crystal  space group  system  method  remark  result  experiment
BePbAs2  R3m  -  LDA  doubtful  second-order elastic constant C44 25.59 GPa  -
Tl2LiFeF6  P-3m1  -  SevenNet-0 (machine-learned potential)  -  second-order elastic constant C44 1.12 GPa  -
tantalum phosphide (TaP)  I4_1md  -  PET-OMAD-S (machine-learned potential)  -  second-order elastic constant C44 106.4 GPa; νH 0.272; longitudinal sound speed in the polycrystalline material 5.519 km/s; polycrystalline transverse sound velocity 3.088 km/s; Debye temperature (elastic) 410.9 K  -
SrCaPt3O8  R3m  -  MACE-MPA-0 (machine-learned potential)  -  second-order elastic constant C44 26.28 GPa; νH 0.352; longitudinal sound speed in the polycrystalline material 4.610 km/s; polycrystalline transverse sound velocity 2.206 km/s; Debye temperature (elastic) 305.5 K  -
CdHgS2  P-4m2  -  Stillinger-Weber (force field)  -  second-order elastic constant C44 37.44 GPa; νH 0.286; longitudinal sound speed in the polycrystalline material 4.148 km/s; polycrystalline transverse sound velocity 2.272 km/s; Debye temperature (elastic) 258.0 K  -
WMo2N3  P-3m1  -  PET-MAD-S 1.6 (machine-learned potential)  -  second-order elastic constant C44 238.5 GPa; νH 0.260; longitudinal sound speed in the polycrystalline material 6.852 km/s; polycrystalline transverse sound velocity 3.905 km/s; Debye temperature (elastic) 600.0 K  -
Fe6SnGeC2  P4/mmm  -  PET-OMat-S (machine-learned potential)  -  second-order elastic constant C44 89.99 GPa  -
InHgO  P4/mmm  -  LDA  -  second-order elastic constant C44 -6.62 GPa  -
PdAl2Ge2  P-3m1  -  PET-OMat-S (machine-learned potential)  -  second-order elastic constant C44 11.15 GPa; νH 0.461; longitudinal sound speed in the polycrystalline material 3.930 km/s; polycrystalline transverse sound velocity 1.064 km/s; Debye temperature (elastic) 137.0 K  -
LiRhIn2  Fm-3m  -  GGA-PBE  -  second-order elastic constant C44 62.90 GPa; νH 0.318; longitudinal sound speed in the polycrystalline material 4.147 km/s; polycrystalline transverse sound velocity 2.142 km/s; Debye temperature (elastic) 275.6 K  -
GdYTe2  P-6m2  -  SevenNet-l3i5 (machine-learned potential)  -  second-order elastic constant C44 35.04 GPa; νH 0.316; longitudinal sound speed in the polycrystalline material 3.647 km/s; polycrystalline transverse sound velocity 1.891 km/s; Debye temperature (elastic) 202.3 K  -
copper (Cu)  -  -  GGA-PBE  -  second-order elastic constant C44 79.18 GPa; νH 0.338; longitudinal sound speed in the polycrystalline material 4.870 km/s; polycrystalline transverse sound velocity 2.409 km/s; Debye temperature (elastic) 352.1 K  C44 75.46 GPa (fcc, 300 K, resonant ultrasound spectroscopy), Poisson's ratio 0.35 (298 K), longitudinal speed of sound 5010 m/s, or 5.01 km/s (298 K, rolled), transverse speed of sound 2.26 km/s (293 K, isotropic solid), Debye temperature 310 K (fcc, 298 K)
ZnPbS2  R-3m  -  WC  -  second-order elastic constant C44 43.82 GPa; νH 0.329; longitudinal sound speed in the polycrystalline material 4.337 km/s; polycrystalline transverse sound velocity 2.189 km/s; Debye temperature (elastic) 266.9 K  -
Pb4C3Ge  P-4m2  -  PET-OMAD-S (machine-learned potential)  -  second-order elastic constant C44 39.08 GPa  -
Ga2Al3P2As3  R3m  -  MACE-MPA-0 (machine-learned potential)  -  second-order elastic constant C44 33.48 GPa  -
Ga2AlAs3  P3m1  on the lattice of In2AlAs3  GGA-PBE  doubtful  second-order elastic constant C44 27.96 GPa; νH 0.116; longitudinal sound speed in the polycrystalline material 4.212 km/s; polycrystalline transverse sound velocity 2.777 km/s; Debye temperature (elastic) 300.0 K  -